{"formula": "trigonal Ga35BSe36", "sg": "P3m1", "xc": "HSE06+D3", "magnetic moment [Bohr magnetons per atom]": 0.00}
{"formula": "hexagonal Sc2GeN", "sg": "P6_3/mmc", "case": "neutral N vacancy (VN), N-rich chemical potentials", "xc": "r2SCAN", "formation energy E_f [eV]": 5.12}
{"formula": "Co2Ge3", "sg": "C2/c", "xc": "r2SCAN", "remark": "the magnetic order is undecided", "magnetic moment [Bohr magnetons per atom]": 0.03}
{"formula": "(001) tetragonal SrNi2Ge2 surface", "sg": "I4/mmm", "xc": "the study of adsorption in the RPA (on RPBE's orbitals and structures)", "RPA site energy difference for adsorbed H (atop minus most favorable other site) [eV]": 0.15}
{"formula": "orthorhombic CaC2O4", "sg": "Pmna", "xc": "r2SCAN", "calculated band-gap energy [eV]": 3.59}
{"formula": "Bi3Cd5O12", "sg": "P-62m", "case": "(21-30) surface", "xc": "r2SCAN", "remark": "perhaps lowered by a distortion", "E_surf [J m⁻²]": 0.78}
{"formula": "rhombohedral In6WO12", "sg": "R-3", "xc": "r2SCAN", "crystal density [g/cm^3]": 7.55, "formation energy with respect to competing phases [meV per atom]": 7, "cohesion energy [eV per atom]": 4.91}
{"formula": "Cu2S", "sg": "P43212", "xc": "HSE06", "calculated band-gap energy [eV]": 1.74, "lab value": "Cu2S (P21/c): band gap = 1.2 eV (p-type)"}
{"formula": "orthorhombic La2Zr3Ge4", "sg": "Pnma", "xc": "r2SCAN", "crystal density [g/cm^3]": 6.84, "formation energy with respect to competing phases [meV per atom]": 6, "cohesion energy [eV per atom]": 5.43, "DOS at E_F [per eV per atom]": 0.54}
{"formula": "(100) tetragonal MgZr3N4 surface", "sg": "I4/mmm", "xc": "r2SCAN", "remark": "on (100), O next to Zr, H to N", "DFT-r2SCAN energy of side-by-side H2O dissociation products [eV]": -1.17}
{"formula": "tetragonal MgCdZn2Te4", "sg": "I-42m", "xc": "G₀W₀@r²SCAN (with r²SCAN's spin-orbit coupling added)", "calculated lowest direct G₀W₀ quasiparticle gap including SOC [eV]": 2.36, "calculated E_g,dir − E_g (G0W0+SOC) [eV]": 0.00}
{"formula": "WRu7", "sg": "P-6m2", "case": "(0001) surface", "xc": "PET-MAD", "E_ads(H2, molecular) (MLIP energies and geometries) [eV]": -0.09}
{"formula": "(11-20) rhombohedral RbAsF6 surface", "sg": "R-3", "xc": "HSE06, as a correction to r²SCAN+rVV10", "HSE06 ionization potential [eV]": 11.29, "hybrid-functional (HSE06) electron affinity at the most stable facet [eV]": 2.96}
{"formula": "BiCu8Ga7O16", "sg": "C2/m", "xc": "r²SCANh", "calculated band-gap energy [eV]": 2.44}
{"formula": "tetragonal HgCdTe2", "sg": "P-4m2", "case": "temperature: 300, mass of: Hg, mass: 112.4", "xc": "Boltzmann equation in r²SCAN+rVV10, with Hg's mass set to 112.4", "coherence fraction κ_C/(κ_P + κ_C) at 300 K from r2SCAN BTE calculations with one element's mass modified [%]": 7.19, "four-phonon contribution to the total scattering rate of heat-carrying phonons at 300 K with one element's mass modified (BTE, r2SCAN) [%]": 44.7, "phonon mean free path at 50% cumulative lattice thermal conductivity at 300 K (BTE, r2SCAN, one element's mass changed) [nm]": 15.3, "lattice thermal conductivity along the a axis at 300 K from the Boltzmann transport equation in r2SCAN with the atomic mass of one element changed [W/m·K]": 1.23, "b-axis lattice thermal conductivity at 300 K (BTE, r2SCAN) with the atomic mass of one element changed [W/m·K]": 1.23, "κ_L along c at 300 K (r2SCAN BTE, mass of one atomic species changed) [W/m·K]": 1.18}
{"formula": "hexagonal Mg3Au", "sg": "P6_3/mmc", "xc": "r2SCAN", "mean atomic volume [A^3/atom]": 20.0, "lab value": "volume = 19.72 Å³/atom (diffraction)"}
{"formula": "triclinic Mg4ZrTi5O16", "sg": "P1", "xc": "r2SCAN", "E_form [eV per atom]": -3.23}
{"formula": "triclinic In3GaAl8Sb12", "sg": "P1", "xc": "HSEsol", "magnetic moment [Bohr magnetons per atom]": 0.00}
{"formula": "triclinic KGdMo2O8", "xc": "r2SCAN", "E_form [eV per atom]": -2.62}
{"formula": "orthorhombic FeCo2B", "sg": "Pnma", "case": "Mo as a dilute alloying solute", "xc": "r2SCAN", "Mo solution energy E_sol [eV]": 0.08, "E_sol(Mo) at the solubility limit [eV]": 0.66, "relaxation volume of the Mo solute [Å³]": 4.7}
{"formula": "orthorhombic YAsTe", "sg": "Pnma", "xc": "r²SCAN+D4", "crystal density [g/cm^3]": 6.41, "formation energy with respect to competing phases [meV per atom]": -34}
{"formula": "Ag3BiSe4", "sg": "P-1", "xc": "a fit to the RPA's screening (on r²SCAN's bands)", "range-separation parameter of the model dielectric function [Å⁻¹]": 1.23}
{"formula": "hexagonal HfBe5", "sg": "P6/mmm", "xc": "r2SCAN", "mean atomic volume [A^3/atom]": 10.1}
{"formula": "triclinic Na2Cu(C3H2O3N3)4·6H2O", "sg": "P-1", "xc": "r²SCAN+rVV10", "remark": "the magnetic order is undecided", "largest local moment [Bohr magnetons]": 0.68, "J_s [T]": 0.02, "magnetic energy difference ΔE = E_other − E_FM (lowest-energy other order) [meV per magnetic atom]": 0.0}
{"formula": "(20-21) Ni3Sn-type Ti3In surface", "xc": "r2SCAN", "workfunction [eV]": 4.14}
{"formula": "monoclinic CuBeGaSe3", "sg": "Cc", "xc": "r2SCAN", "mean atomic volume [A^3/atom]": 20.2}
{"formula": "(001) tetragonal YRu2Ge2 surface", "sg": "I4/mmm", "xc": "r2SCAN", "E_surf [J m⁻²]": 1.29}
{"formula": "triclinic Hg8Cd7TcTe8S8", "sg": "P1", "xc": "r2SCAN", "crystal density [g/cm^3]": 6.48, "formation energy with respect to competing phases [meV per atom]": 157, "cohesion energy [eV per atom]": 2.19, "DOS at E_F [per eV per atom]": 0.00}
{"formula": "hexagonal ZrO2", "sg": "P6_222", "case": "NM calculation", "xc": "r2SCAN", "crystal density [g/cm^3]": 2.70, "cohesion energy [eV per atom]": 7.13, "lab value": "ZrO2 (baddeleyite, P21/c): density = 5.89 g/cm³; ZrO2 (phase not stated): cohesive energy = 7.6 eV per atom"}
{"formula": "orthorhombic SrGe2", "sg": "Pnma", "xc": "r²SCAN+rVV10", "shear modulus [GPa]": 24, "modulus of elasticity [GPa]": 60}
{"formula": "TlCu16B15Se32", "sg": "I-4", "xc": "r²SCANh", "mean atomic volume [A^3/atom]": 17.4}
{"formula": "(061) orthorhombic Mn3Al2B2 surface", "sg": "Cmmm", "xc": "r2SCAN", "E_ad of H using r²SCAN [eV]": -0.47, "E_ad of S using r²SCAN [eV]": -2.03, "difference in adsorption energies (H minus S) at the r²SCAN level [eV]": 1.56}